CoBa2SeO6 in Fm-3m, No. 225 by DFT (r2SCAN) -> reflectance at 589 nm 15.47 %, refractive index at 589 nm 2.240, extinction coefficient at 589 nm 0.320, refractive index at 193 nm 2.373, extinction coefficient at 193 nm 0.781
IrPb6O in P-31m, No. 162 by DFT (PBEsol) -> bulk modulus 47 GPa
MoWAs2Br2 in P3m1, No. 156, (0001) in-plane biaxial strain of -1% by PET-MAD-S 1.6+D3(BJ) (machine-learned potential) -> energy relative to the unstrained cell 2.904 meV/atom, mean in-plane stress, positive in tension -2.260 GPa
CoMo3V4 in P4/mmm, No. 123 by DFT (PBEsol) -> volume 13.5 Å³ per atom
InAuCoSb in P-1, No. 2 by mBEEF -> density of states within about 0.4 eV of the Fermi level 0.528 states/eV per atom
Pb5Ti3 in Pmmm, No. 47 by AM05 -> density of states within about 0.2 eV of the Fermi level 0.687 states/eV per atom
Ta2WS4Se2 in P3m1 by rVV10 -> calculated band gap 0.00 eV
CrMoC2 in P-6m2 by DFT (PBEsol) -> elastic constant C13 191.7 GPa, elastic constant C33 857.6 GPa, elastic constant C44 273.0 GPa, Poisson's ratio (Hill average) 0.223, longitudinal speed of sound in a polycrystal 9.447 km/s, transverse speed of sound in a polycrystal 5.640 km/s
LaGeO2Br in I4mm, No. 107 by DFT (r2SCAN) -> electron effective mass 0.65 electron masses
LaSH in P-6m2, No. 187, P = 12 GPa by hybrid DFT (HSE06) -> volume 16.2 Å³ per atom
Co5Cu in Cmmm, No. 65, (100) in-plane biaxial strain of +0.75% by hybrid DFT (HSE06) -> magnetic moment 1.60 μB per atom
cesium hexafluorobromate(V) in R-3m, No. 166, lattice fixed to that of CsClF6 by HSE06+BSE -> binding energy of the lowest direct exciton 2.788 eV, energy of the lowest bright exciton 2.532 eV, onset of strong absorption (10 per μm) 3.143 eV
Pt3VSe6Te2 in P3m1, No. 156, uniaxial strain ∥ [11-20]: +2%, transverse dimensions constant by HSE06+D3(BJ) -> largest spin moment on one atom 1.940 μB
PtPdV6 in Pm-3, No. 200 by SevenNet-l3i5 (machine-learned potential) -> volume 13.9 Å³ per atom
CuLu5Se6S2 in R3m, No. 160 by DFT (r2SCAN) -> density 6.764 g/cm³, mean distance to the nearest neighbour 2.583 Å, lattice constant a 7.991 Å, lattice constant c 19.66 Å, mean distance from the Lu site to its first shell of neighbours 2.755 Å
CoVSi in R-3m, No. 166 by hybrid DFT (HSE06) -> calculated band gap 0.58 eV
Co2Nb in P6_3/mmc, No. 194, (10-10) in-plane biaxial strain of -3% by hybrid DFT (HSE06) (remark: doubtful: the reference from which the result counts may be unsound) -> energy relative to the unstrained cell -8.009 meV/atom, mean in-plane stress, positive in tension -3.043 GPa
WMo15 in Pm-3m by hybrid DFT (HSE06) -> volume 15.4 Å³ per atom
CrCa2O3I in P4/nmm, No. 129, lattice fixed to that of Ca2CrO3Br by HSE12 -> calculated band gap 4.28 eV
CuRh5Mn2 in I4/mmm, No. 139, P = 12 GPa by PET-OMat-S (machine-learned potential) (remark: not the ground state) -> volume 12.4 Å³ per atom
Mo3GeSi5 in I4mm, No. 107 by r²SCAN+rVV10 -> density of states within about 0.2 eV of the Fermi level 0.073 states/eV per atom
CoW4Ta5 in P4/mmm, No. 123 by hybrid DFT (HSE06) -> volume 16.3 Å³ per atom
MoPt3S8 in C2/m by rVV10 (remark: not the ground state) -> magnetic moment 0.16 μB per atom
GaScY2N4 in C2, No. 5 by DFT (r2SCAN) -> formation energy -1.48 eV per atom
AgInTe2 in P-4m2 by MACE-MPA-0 (machine-learned potential) -> volume 35.1 Å³ per atom; vs lab value: AgInTe2 (I-42d): volume = 33.02 Å³/atom (diffraction)
ZnTa8 in I4/mmm, No. 139 by r²SCAN-L -> calculated band gap 0.00 eV
GaHf4GeC2 in P-6m2, No. 187 by DFT (PBEsol) -> volume 15.8 Å³ per atom
ditantalum pentoxide in C2/m, No. 12 by GW (G0W0 from HSE06) -> calculated band gap 5.57 eV; vs lab value: Ta2O5 (phase not stated): band gap = 4.0 eV (n-type)
AgNa2Fr3SbP in R3m, No. 160 by DFT (r2SCAN) -> hole mass (harmonic mean over directions) 0.973 m_e
Al2Co3 in R-3m, No. 166 by DFT (PBEsol) -> density 6.211 g/cm³, mean distance to the nearest neighbour 2.416 Å, lattice constant a 4.904 Å, lattice constant c 17.77 Å, mean distance from the Al site to its first shell of neighbours 2.480 Å
ZrIr3Ge4 in Pm by optPBE-vdW -> calculated band gap 0.00 eV
dicobalt silicide in P6_3/mmc, No. 194 by SevenNet-0 (machine-learned potential) -> formation energy -0.42 eV per atom; vs lab value: Co2Si (Pnma): formation enthalpy = -117.2 kJ/mol (298 K)